Within PET-OMat-S (machine-learned potential), PtNiGe2 (Pmn2_1, #31) ((001) in-plane biaxial strain of +0.5%) is found to have a mean atomic volume of 15.5 Å³ per atom.
LiCuS (P42/mmc) was studied in DFT-PBEsol, where its mean atomic volume equals 13.9 Å³ per atom.
Within DFT-PBE, La2ZnVO6 (P4/mmm, #123) is found to have a DOS within ~0.2 eV of EF of 0.299 states/eV per atom, a spin polarisation near the Fermi level of 77.75 % and a maximum atom-resolved spin moment of 0.776 Bohr magnetons.
KFe2P2 (I4/mmm, #139) was studied in SCAN (remark: doubtful: it includes the strain energy of another functional's geometry), where its ΔHf equals -0.44 eV atom⁻¹.
Within DFT-PBE, VNiAg (Imm2) is found to have a mean atomic volume of 13.8 Å³ per atom.
Within DFT-r2SCAN, a sheet of NbWS4 is found to have a DOS within ~0.2 eV of EF of 0.409 states/eV per atom.
NdOCl (P4/nmm) was studied in DFT-PBEsol, where its mean atomic volume equals 17.5 Å³ per atom. Measurements on it find a volume of 18.25 Å³/atom (diffraction).
Al2PSb (R3m) was studied in DFT-PBE, where its mean atomic volume equals 25.2 Å³ per atom.
Within DFT-PBE, LaLuO2S (P3m1) (+1.5% biaxial strain in the (0001) plane, other dimensions held) is found to have a calculated lowest direct bandgap of 2.769 eV.
ordered Mg0.5Zn0.5H2O2 (P2/m, #10) was studied in PBE+D3(BJ), where its frequency of the lowest Γ-point optical mode (negative values denote imaginary frequencies) equals 147.6 1/cm, its mean clamped-ion dielectric constant equals 2.994 and its directionally averaged long-wavelength refractive index equals 1.730.
TiSn2SiO8 (P3m1, #156) was studied in PW91, where its calculated lowest direct bandgap equals 2.886 eV.
TaNbO5 (Pm) was studied in DFT-PBE (remark: doubtful), where its harmonic mean of the directional hole effective masses equals 2.244 m_e.